First-principles data

| Crystal | Symmetry | System | Functional | Remark | Volume [Å³/atom] | measured |
|---|---|---|---|---|---|---|
| BiSbTe2Se2 | Cm | at a pressure of 1 GPa | DFT-PBEsol | doubtful: the cells may differ in a second way, such as a distortion that only some of them made, so their differences needn't come from the stated change | 29.5 | - |
| S (sulfur) | R-3m | - | r2SCAN+D3(BJ) | - | 21.4 | S (Fddd): volume = 25.32 Å³/atom (diffraction) |